Computed values

PBE predicts that VCo3N (Pm-3m) has a largest single-site spin moment (m_max) of 1.349 Bohr magnetons. SCAN gives Mn2SiWO7 (Cm) a largest single-site spin moment (m_max) of 4.480 Bohr magnetons. HSE06@PBE gives Li2IrO3 (C2/m) (+3% uniaxial strain along [001]) a largest single-site spin moment (m_max) of 0.559 Bohr magnetons. Experimentally, Li2IrO3 (Fddd) has an ordered moment of 0.47 μB (for Ir, for a moment that rotates on an ellipse, at 5.6 K, by neutron diffraction, on a powder). HSE03 gives In2MnGeTe5 (P3m1) a largest single-site spin moment (m_max) of 4.390 Bohr magnetons. PBE+U predicts that Cd3Mn2O5 (P-1) has a largest single-site spin moment (m_max) of 4.600 Bohr magnetons. PBEsol gives MnMg2S3 (I-4m2) a largest single-site spin moment (m_max) of 3.810 Bohr magnetons. r²SCAN predicts that RbNiZn3F9 (P-6c2) has a largest single-site spin moment (m_max) of 1.770 Bohr magnetons. r²SCAN gives TiCr2O6 (P4_2/mnm) a largest single-site spin moment (m_max) of 2.270 Bohr magnetons. r²SCAN predicts that Li2CrSiO5 (Pmn2_1) has a largest single-site spin moment (m_max) of 2.010 Bohr magnetons. PBEsol gives spinel Lu2MnS4 a largest single-site spin moment (m_max) of 4.218 Bohr magnetons. r²SCAN predicts that P2V2O7 (P2_1/c) has a largest single-site spin moment (m_max) of 2.660 Bohr magnetons. r²SCAN predicts that Rb3NiF6 (P-1) has a largest single-site spin moment (m_max) of 0.930 Bohr magnetons. PBE predicts that CrFe3O6 (R3) (+2% biaxial (0001) strain at constant perpendicular cell length) has a largest single-site spin moment (m_max) of 3.515 Bohr magnetons and an average in-plane stress (tensile positive) of 8.235 GPa. LDA+U gives Bi2CoAlO6 (Pmm2) (remark: not the ground state) a largest single-site spin moment (m_max) of 2.974 Bohr magnetons. r²SCAN predicts that LiAg2FeF6 (P21/c) has a largest single-site spin moment (m_max) of 4.280 Bohr magnetons. PBE+U gives MnCoP2O7 (C2) a largest single-site spin moment (m_max) of 4.660 Bohr magnetons.